Simulation summary

- CaTa2O6 in Fm-3m: PBE volume 13.9 A^3/atom [expt.: CaTa2O6 (Pnma): volume 12.41 Å³/atom (diffraction)]